Within DFT-PBEsol, Cd5ZnS6 (space group P3m1) (remark: without LO-TO splitting) is found to have a maximum zone-center phonon frequency (no LO-TO splitting) of 321 cm-1.
In experiments on CdS (F-43m), the highest zone-centre phonon is 246 cm⁻¹ (film, 4.1 nm, 100 K, in situ resonant Raman). CdS (space group P63mc) (on the lattice of CdSe) was studied in DFT-PBEsol (remark: without LO-TO splitting), where its maximum zone-center phonon frequency (no LO-TO splitting) equals 245 cm-1.
Within DFT-PBE, TiSiC$_{2}$ (space group No. 186) (+1% (0001) biaxial strain) (remark: without LO-TO splitting) is found to have a maximum zone-center phonon frequency (no LO-TO splitting) of 775 cm-1.
GaAl$_{5}$P$_{3}$As$_{3}$ (space group No. 156) was studied in PET-OMat-S (machine-learned potential) (remark: without LO-TO splitting), where its maximum zone-center phonon frequency (no LO-TO splitting) equals 449 cm-1.
SrSc$_{2}$SnO$_{6}$ (space group No. 155) was studied in MACE-MPA-0 (machine-learned potential) (remark: without LO-TO splitting), where its maximum zone-center phonon frequency (no LO-TO splitting) equals 703 cm-1.
Within PET-OMAD-S (machine-learned potential), Hf$_{6}$CN$_{5}$ (space group No. 12) (remark: without LO-TO splitting) is found to have a maximum zone-center phonon frequency (no LO-TO splitting) of 645 cm-1.
NbOs$_{2}$Al (space group No. 225) was studied in DFT-PBE (remark: without LO-TO splitting), where its maximum zone-center phonon frequency (no LO-TO splitting) equals 302 cm-1.
Within PET-OMat-S (machine-learned potential), Li$_{3}$Cd (space group No. 225) (remark: without LO-TO splitting) is found to have a maximum zone-center phonon frequency (no LO-TO splitting) of 346 cm-1.
Within DFT-PBE, InAlP$_{2}$ (space group No. 115) (+1% uniaxial deformation along [110]) (remark: without LO-TO splitting) is found to have a maximum zone-center phonon frequency (no LO-TO splitting) of 399 cm-1.
KLaO$_{2}$ (space group No. 166) (+2.4% (10$\bar{1}$0) biaxial strain) was studied in DFT (LDA) (remark: without LO-TO splitting), where its maximum zone-center phonon frequency (no LO-TO splitting) equals 413 cm-1.
Within DFT-PBEsol, Ta2NbRu3 (space group P4/mmm) (remark: without LO-TO splitting) is found to have a maximum zone-center phonon frequency (no LO-TO splitting) of 205 cm-1.
Fe$_{2}$Co$_{3}$Ni (space group No. 156) was studied in EAM (force field) (remark: without LO-TO splitting), where its maximum zone-center phonon frequency (no LO-TO splitting) equals 303 cm-1.
AgCuIn$_{2}$ (space group No. 25) was studied in MACE-MPA-0 (machine-learned potential) (remark: without LO-TO splitting), where its maximum zone-center phonon frequency (no LO-TO splitting) equals 168 cm-1.
MgSnN$_{2}$ (space group No. 156) was studied in PET-OMat-S (machine-learned potential) (remark: without LO-TO splitting), where its maximum zone-center phonon frequency (no LO-TO splitting) equals 629 cm-1.
B1 GeC (-3% (001) biaxial strain) was studied in PET-OMat-S (machine-learned potential) (remark: without LO-TO splitting), where its maximum zone-center phonon frequency (no LO-TO splitting) equals 322 cm-1.
Within DFT-PBE, NaAlSi (space group No. 129) (-1% (110) biaxial strain) (remark: without LO-TO splitting) is found to have a maximum zone-center phonon frequency (no LO-TO splitting) of 397 cm-1.
Within rigid-ion Morse (force field), GeSi$_{3}$O$_{8}$ (space group No. 71) (under +2.25% shear between [010] and [100]) (remark: without LO-TO splitting) is found to have a maximum zone-center phonon frequency (no LO-TO splitting) of 1037 cm-1.
Within SevenNet-0 (machine-learned potential), RuFe (space group No. 166) (remark: not the ground state; without LO-TO splitting) is found to have a maximum zone-center phonon frequency (no LO-TO splitting) of 239 cm-1.
Within PET-OMAD-S (machine-learned potential), Ge$_{9}$Si (space group No. 119) (under +1.5% shear between [100] and [001]) (remark: without LO-TO splitting) is found to have a maximum zone-center phonon frequency (no LO-TO splitting) of 381 cm-1.
Within WC, NaAuCl$_{2}$ (space group No. 123) (remark: without LO-TO splitting) is found to have a maximum zone-center phonon frequency (no LO-TO splitting) of 235 cm-1.
Within PET-OMat-S (machine-learned potential), ZrMoH (space group No. 38) (remark: without LO-TO splitting) is found to have a maximum zone-center phonon frequency (no LO-TO splitting) of 1515 cm-1.
A two-dimensional (2D) nanosheet of P (biaxial strain ε$_{∥}$ = +1.6%) was studied in MS2 (remark: without LO-TO splitting), where its maximum zone-center phonon frequency (no LO-TO splitting) equals 484 cm-1.
As measured, GaAs (P63mc) has a highest zone-centre phonon of 267 cm⁻¹ (nanostructure, Raman scattering at room temperature). GaAs (space group No. 186) (using the GaP cell parameters) was studied in DFT-PBEsol (remark: without LO-TO splitting), where its maximum zone-center phonon frequency (no LO-TO splitting) equals 304 cm-1.
Within DFT-PBEsol, cubic Laves phase ScCo$_{2}$ (remark: without LO-TO splitting) is found to have a maximum zone-center phonon frequency (no LO-TO splitting) of 332 cm-1.
When unstrained SnO2 (rutile, P42/mnm) is measured, the highest zone-centre phonon is 779.2 cm⁻¹ (powder, Raman). Within PET-OMAD-S (machine-learned potential), SnO2 (space group I41/amd) (on the lattice of TiO2) (remark: without LO-TO splitting) is found to have a maximum zone-center phonon frequency (no LO-TO splitting) of 998 cm-1.
Ca$_{2}$TiGeO$_{6}$ (space group No. 146) was studied in MACE-MPA-0 (machine-learned potential) (remark: without LO-TO splitting), where its maximum zone-center phonon frequency (no LO-TO splitting) equals 668 cm-1.
WC-type NbN (space group No. 187) (+3% axial strain along [1$\bar{1}$00] at fixed cross-section) was studied in DFT-PBEsol (remark: without LO-TO splitting), where its maximum zone-center phonon frequency (no LO-TO splitting) equals 519 cm-1.
Within PET-MAD-S 1.6 (machine-learned potential), Cs$_{2}$CuGaI$_{6}$ (space group No. 225) (remark: without LO-TO splitting) is found to have a maximum zone-center phonon frequency (no LO-TO splitting) of 128 cm-1.
LuAlP$_{2}$ (space group No. 156) (using the ScAlP$_{2}$ cell parameters) was studied in DFT-PBEsol (remark: without LO-TO splitting), where its maximum zone-center phonon frequency (no LO-TO splitting) equals 430 cm-1.
In$_{2}$B$_{2}$AlP$_{5}$ (space group No. 8) was studied in SevenNet-l3i5 (machine-learned potential) (remark: without LO-TO splitting), where its maximum zone-center phonon frequency (no LO-TO splitting) equals 723 cm-1.
GaAlN$_{2}$ (space group No. 160) (+3% (11$\bar{2}$0) biaxial strain, out-of-plane dimension fixed) was studied in DFT-PBEsol (remark: without LO-TO splitting), where its maximum zone-center phonon frequency (no LO-TO splitting) equals 645 cm-1.
PbHgSSe (space group R3m) was studied in SevenNet-l3i5 (machine-learned potential) (remark: without LO-TO splitting), where its maximum zone-center phonon frequency (no LO-TO splitting) equals 189 cm-1.